CdI2-type VI2 (P-3m1): theory against experiment

Bulk modulus: expt.: 27.4 GPa | calculated: r2SCAN+U+rVV10 20.5 GPa; r2SCAN+rVV10 21 GPa
Density: expt.: 5.25 g/cm³ (X-ray density); 5 g/cm³ (273 K); 5.26 g/cm³ | calculated: r2SCAN+U+rVV10 5.18 g/cm³; r2SCAN+rVV10 5.28 g/cm³; r2SCAN+D3(BJ) 5.223 g/cm³; HSE06+D3 5.054 g/cm³; r2SCAN+U 4.84 g/cm³; r2SCAN meta-GGA 4.95 g/cm³
Formation energy: expt.: -60.1 kcal/mol, or -0.869 eV/atom (formation enthalpy, 298 K) | calculated: r2SCAN meta-GGA -0.869 eV/atom; r2SCAN+rVV10 -0.852 eV/atom; r2SCAN+U -0.778 eV/atom; r2SCAN+U+rVV10 -0.774 eV/atom
Cohesive energy: expt.: 3.4 eV per atom (heats of formation) | calculated: r2SCAN meta-GGA 3.26 eV/atom; r2SCAN+rVV10 3.47 eV/atom
Curie-Weiss temperature: expt.: -143 K (CdI2 type, from high-temperature susceptibility, magnetic susceptibility) | calculated: r2SCAN+U+rVV10 8.8 K
Lattice constant a: expt.: 4.06 Å | calculated: r2SCAN+D3(BJ) 4.084 Å; HSE06+D3 4.101 Å
Lattice constant c: expt.: 6.75 Å (CdI2 type, 298 K); 6.753 Å (CdI2 type) | calculated: HSE06+D3 6.873 Å; r2SCAN+D3(BJ) 6.707 Å